First-principles data

C1 Nb1 Ti1 in R3m was studied in r2SCAN meta-GGA, where its formation enthalpy equals -0.66 eV per atom. Within PBEsol+U, ordered Si0.75Ge0.25O2 in P2 is found to have a CBM effective mass of 0.42 m_e. CsGaOTe in Pmm2 was studied in DFT (PBEsol), where its D(E) averaged from about 0.2 eV below to about 0.2 eV above E_F equals 0.188 states/eV per atom and its Fermi-surface average of v_F equals 9.098 10⁵ m/s. Within DFT (PBE), Sn2GeS3 in P-3m1 is found to have a formation enthalpy of -0.34 eV per atom. Within GFN1-xTB (tight binding), alpha-silicon nitride ((0001)-plane biaxial strain: -2.25%) is found to have a V/N of 11.1 Å^3/atom. Experiment gives unstrained Si3N4 (P31c) a volume of 10.49 Å³/atom (diffraction). Within GW (G0W0 from LDA), cubic BaZrO3 in Pm-3m (-0.8% biaxial strain in the (110) plane) is found to have a calculated band gap of 4.72 eV. When unstrained BaZrO3 (perovskite, Pm-3m) is measured, the band gap is 5.0 eV (powder, optical spectroscopy). Within PBE+U, Cr1 O6 Se1 Y1 in P-31c is found to have a V/N of 11.8 Å^3/atom. Within r2SCAN meta-GGA, C15 TaV2 in Fd-3m (-1% strain applied along the [001] axis) is found to have a D(E) averaged from about 0.2 eV below to about 0.2 eV above E_F of 1.545 states/eV per atom, an E(ε) − E(0) of 0.459 meV/atom and a longitudinal stress in uniaxial tension (+) or compression (−) of -1.167 GPa. Within DFT (PBE), Ba1 Li2 O5 Y1 in P4/mmm is found to have a D(E) averaged from about 0.2 eV below to about 0.2 eV above E_F of 1.063 states/eV per atom. Within CHGNet 0.3.0 (machine-learned potential), Ag5 Cu1 Sn6 in P-3m1 ((0001)-plane biaxial strain: -1.5%) is found to have an E(ε) − E(0) of 1.653 meV/atom and an average in-plane stress (σ_xx + σ_yy)/2 (tensile > 0) of -0.688 GPa. Within GFN1-xTB (tight binding), Al1 Ga1 In4 N6 in Cm is found to have a V/N of 15.6 Å^3/atom. Within MACE-MPA-0 (machine-learned potential), Al1 Co1 Rh1 Ti1 in P4mm is found to have a formation enthalpy of -0.76 eV per atom. Within DFT (PBE), tungsten phosphide (WP) in P6_3mc is found to have a formation enthalpy of 0.11 eV per atom. Within DFT (PBEsol), FeSi-type ruthenium monosilicide in P2_13 is found to have a formation enthalpy of -0.68 eV per atom. Measurements on RuSi (phase not stated) find a formation enthalpy of -84.5 kJ/mol (298 K). mohite (dicopper tin trisulfide) ((001)-plane biaxial strain: -2%) was studied in r2SCANh, where its calculated direct gap E_g,dir equals 0.495 eV. Pt3 Ru5 in P-6m2 was studied in DFT (PBEsol), where its D(E) averaged from about 0.2 eV below to about 0.2 eV above E_F equals 1.093 states/eV per atom.